Calculated properties

At the MACE-MPA-0 (machine-learned potential) level, In3Pd8Sb [No. 187] shows a volume per atom of 17 Å³ per atom.

According to optB86b-vdW, ordered In0.5Ga0.5Bi [No. 115] has a volume per atom of 36 Å³ per atom.

At the PET-OMAD-S (machine-learned potential) level, cubic perovskite O3SrTi ((001) plane strained biaxially by +0.5%) shows a volume per atom of 12 Å³ per atom. When unstrained O3SrTi (Pm-3m) is measured, the volume is 11.85 Å³/atom (diffraction).

According to PET-OMAD-S (machine-learned potential), CHfSiW [No. 160] ((0001) plane strained biaxially by -2%) has a volume per atom of 14 Å³ per atom.